Calculated properties

InSc2BN4 in Cm (+0.75% biaxial strain in the (010) plane) was studied in DFT-PBEsol (remark: without LO-TO splitting), where its maximum zone-center phonon frequency (no LO-TO splitting) equals 1000 cm⁻¹.

Within DFT-PBE, TaNb3N4 in P-6m2 (+1.5% biaxial strain in the (0001) plane) is found to have an atomic volume of 11.2 Å³/atom.

Within DFT-PBE, BrCsKNO8 in I-4m2 (lattice parameters set to CsKNO8I values) is found to have an average nearest-neighbor distance of 1.769 Å and an average of the 4 shortest interatomic distances from the Br site of 1.652 Å.

Within rSCAN, gallium aluminum nitride (Ga4Al3N7) in R3m is found to have an orientationally averaged effective hole mass (harmonic average) of 0.725 mₑ.

aluminum indium gallium arsenide (AlInGa4As6) in Cm (biaxial ε_∥ = +3.6%, (001) plane) was studied in DFT-PBEsol, where its atomic volume equals 24.8 Å³/atom.

Pt2Pd2GeSi3 in Pm (+1.5% uniaxial strain along [001]) was studied in DFT (r2SCAN), where its unit cell dimension a equals 5.631 Å, its lattice parameter b equals 3.537 Å, its c equals 12.34 Å, its ρ_calc equals 10.27 g cm⁻³, its average nearest-neighbor distance equals 2.445 Å and its minimum first-shell distance around Pt equals 2.414 Å.

CGeSi2 in P3m1 (-0.75% [0001] uniaxial strain) was studied in DFT-PBE, where its mean ε_trans equals 0.371 %.

Within PBE+D3(BJ), the Cu-Zn compound Cu7Zn in P2/m (biaxial ε_∥ = +0.8%, (001) plane) is found to have a D(E_F) of 0.292 states/eV per atom.

Within SCAN, Cu in Fm-3m is found to have an atomic volume of 11.3 Å³/atom. Experiment gives Cu (Fm-3m) a volume of 11.58 Å³/atom (diffraction).

ordered Ga0.5Al0.5P0.5Sb0.5 in R3m (biaxial ε_∥ = +3%, (10-10) plane) was studied in DFT-PBE, where its atomic volume equals 26.3 Å³/atom.

Within DFT-PBEsol, iron cobalt nickel boride (Fe2CoNi3B6) in Amm2 (under biaxial strain of -2.25% in the (010) plane, other dimensions fixed) is found to have a magnetic moment of 0.15 μ_B/atom.

ordered PbSe0.5Te0.5 in P4mm was studied in DFT (r2SCAN), where its unit cell dimension a equals 4.502 Å, its c equals 6.454 Å, its ρ_calc equals 7.882 g cm⁻³, its average nearest-neighbor distance equals 3.030 Å, its minimum first-shell distance around Te equals 3.143 Å and its longest center-to-vertex distance in the Te coordination polyhedron equals 3.312 Å.

Within SevenNet-l3i5 (machine-learned potential), O6SnTe2 in Pa-3 is found to have a formation energy from the elements of -1.21 eV atom⁻¹.

Within DFT-PBE, CsCl-type AuZn is found to have an atomic volume of 16.2 Å³/atom. In experiments on AuZn (Pm-3m), the volume is 15.58 Å³/atom (diffraction).

Within DFT-PBEsol, ruthenium cobalt nickel silicide (RuCoNiSi6) in P3m1 is found to have an atomic volume of 13.4 Å³/atom.

ordered KAgSe0.5Te0.5 in P4mm (+2.4% [001] uniaxial strain) was studied in DFT-PBEsol, where its energy difference ΔE with respect to the unstrained lattice equals 1.302 meV per atom and its axial stress under uniaxial loading (tensile positive) equals 0.638 GPa.

BrClH4MnO2 in Cm (+1% [010] uniaxial strain) was studied in hybrid DFT (HSE06), where its theoretical bandgap energy equals 4.63 eV.

ordered CuIn0.5Al0.5O2 in P2/m (biaxial ε_∥ = -0.8%, (001) plane) was studied in DFT-PBE, where its longest center-to-vertex distance in the O coordination polyhedron equals 2.200 Å and its strain perpendicular to the (001) plane equals 0.378 %.

Within DFT (LDA), a sheet of CdSn3O4 (+1% uniaxial strain in its plane, at right angles to a shortest lattice vector) (remark: doubtful) is found to have an electron effective mass m* of 2.29 mₑ.

alpha-cristobalite O2Si was studied in SevenNet-l3i5 (machine-learned potential), where its energy relative to the P6522 phase equals -8.36 meV per atom.

Within GFN1-xTB (tight binding), AlB5N6 in P-62m is found to have a theoretical bandgap energy of 1.92 eV.

Within LDA (VWN), HfZrO4 in P4/mmm is found to have a theoretical min. direct gap of 3.249 eV.

Within HSEsol, AlHPbSi in P3m1 is found to have a theoretical bandgap energy of 0.00 eV.

ordered Ta0.5Nb0.5N in P-6 (biaxial ε_∥ = +3%, (0001) plane) was studied in DFT-PBEsol, where its DOS within ~0.4 eV of E_F equals 0.135 states/eV per atom, its energy difference ΔE with respect to the unstrained lattice equals 39.58 meV per atom and its mean biaxial stress (tension positive) equals 18.49 GPa.